DFT results

evGW0 from r²SCAN gives vacancy-ordered double perovskite Rb2ZrCl6 [Fm-3m] a smallest direct gap from eigenvalue self-consistent GW0 of 6.88 eV.
evGW0 from r²SCAN predicts that Ca2BeZn3P4 [P-3m1] has a smallest direct gap from eigenvalue self-consistent GW0 of 1.77 eV.
evGW0 from r²SCAN predicts that ZrCuSiAs-type LaZnAsO [P4/nmm, #129] has a smallest direct gap from eigenvalue self-consistent GW0 of 1.77 eV. When it is measured, the band gap is 1.5 eV (tetragonal ZrCuSiAs-type, quoted from earlier work).
evGW0 from r²SCAN predicts that gamma-tricalcium orthophosphate has a smallest direct gap from eigenvalue self-consistent GW0 of 9.34 eV.
evGW0 from r²SCAN gives InPO₄ (indium orthophosphate) [I4₁/amd, #141] a smallest direct gap from eigenvalue self-consistent GW0 of 6.48 eV.
evGW0 from r²SCAN predicts that KBiO2 [C2/c] has a smallest direct gap from eigenvalue self-consistent GW0 of 3.60 eV.
evGW0 from r²SCAN gives Al3 C3 Y1 [P6₃/mmc, #194] a smallest direct gap from eigenvalue self-consistent GW0 of 1.78 eV.
evGW0 from r²SCAN predicts that O4 Pt1 Sr2 [Pbca, #61] has a smallest direct gap from eigenvalue self-consistent GW0 of 2.33 eV.
evGW0 from r²SCAN gives F1 Ga1 O3 Zn2 [P4₁, #76] a smallest direct gap from eigenvalue self-consistent GW0 of 4.68 eV.
evGW0 from r²SCAN gives In3 O6 Rh1 [Ia-3, #206] a smallest direct gap from eigenvalue self-consistent GW0 of 2.19 eV.
evGW0 from r²SCAN gives BaHgSe [P63/mmc] a smallest direct gap from eigenvalue self-consistent GW0 of 1.36 eV.
evGW0 from r²SCAN predicts that Ge1 Mg18 S13 Se6 [R-3, #148] has a smallest direct gap from eigenvalue self-consistent GW0 of 3.97 eV.
evGW0 from r²SCAN predicts that T2-MgAl2C2 [P-3m1] has a smallest direct gap from eigenvalue self-consistent GW0 of 4.16 eV.
evGW0 from r²SCAN predicts that Ca1 P2 Zn2 [P-3m1, #164] has a smallest direct gap from eigenvalue self-consistent GW0 of 2.15 eV.
evGW0 from r²SCAN gives trigonal potassium germanium fluoride a smallest direct gap from eigenvalue self-consistent GW0 of 12.21 eV.
evGW0 from r²SCAN predicts that Ge1 O6 Sn2 [P4₂/mnm, #136] has a smallest direct gap from eigenvalue self-consistent GW0 of 3.71 eV.
evGW0 from r²SCAN gives cubic spinel zinc orthogermanate a smallest direct gap from eigenvalue self-consistent GW0 of 4.36 eV. Experimentally, Zn2GeO4 (R-3) has a band gap of 4.68 eV.
evGW0 from r²SCAN gives Cd2SiS4 [Pnma] a smallest direct gap from eigenvalue self-consistent GW0 of 3.24 eV.
evGW0 from r²SCAN predicts that calcite-type indium(III) borate [R-3c, #167] has a smallest direct gap from eigenvalue self-consistent GW0 of 6.32 eV.
evGW0 from r²SCAN predicts that Mg3ZnO4 [Cm] has a smallest direct gap from eigenvalue self-consistent GW0 of 5.84 eV.
evGW0 from r²SCAN gives Ag1 Na3 S2 Se6 Y4 [R-3m, #166] a smallest direct gap from eigenvalue self-consistent GW0 of 3.78 eV.
evGW0 from r²SCAN predicts that Al1 F7 Te1 [C2/m, #12] has a smallest direct gap from eigenvalue self-consistent GW0 of 10.30 eV.
evGW0 from r²SCAN predicts that ordered MgSe₀.₅S₀.₅ [I-42d, #122] has a smallest direct gap from eigenvalue self-consistent GW0 of 5.19 eV.
evGW0 from r²SCAN predicts that As1 B2 P1 [I-42d, #122] has a smallest direct gap from eigenvalue self-consistent GW0 of 2.24 eV.